First-principles data

Calculations on tetragonal SrTiO3 (I4/mcm) with SevenNet-0 (machine-learned potential) yield a mean atomic volume of 12.3 Å³ per atom. When it is measured, the volume is 11.84 Å³/atom (diffraction).